First-principles data

Q: What does PBE0 give for InGaO₃ II?
A: The formation energy is -1.81 eV/atom.

Q: What does MS2 give for Cs2CdGe3Se8 [P212121]?
A: The formation energy is -0.69 eV/atom.

Q: What does r²SCAN+rVV10 give for PbBiO2Cl [Cmcm]?
A: The formation energy is -1.49 eV/atom.

Task: estimate the vdW-DF2 result for α′-Ga₂S₃ [#9].
Answer: formation energy -0.71 eV/atom
In the lab, it shows a formation enthalpy of -516.3 kJ/mol (298 K).

Q: What does vdW-DF2 give for lorándite TlAsS₂?
A: The formation energy is -0.37 eV/atom.

Task: estimate the BLYP result for triclinic NbBr₅ [#2] (remark: it relaxed far from the starting structure).
Answer: formation energy -0.98 eV/atom
Experimentally, NbBr5 (phase not stated) has a formation enthalpy of -556.05 kJ/mol, or -0.96052 eV/atom (single crystal, 298 K, direct bromination calorimetry).

Task: estimate the HSE06+D3 result for monoclinic BaCuB₂O₅ [#5].
Answer: formation energy -2.36 eV/atom

Task: estimate the revTPSS result for alpha-CdSO₄.
Answer: formation energy -1.32 eV/atom
When CdSO4 (Pmn21) is measured, the formation enthalpy is -933.2 kJ/mol, or -1.612 eV/atom (powder, standard thermochemical table).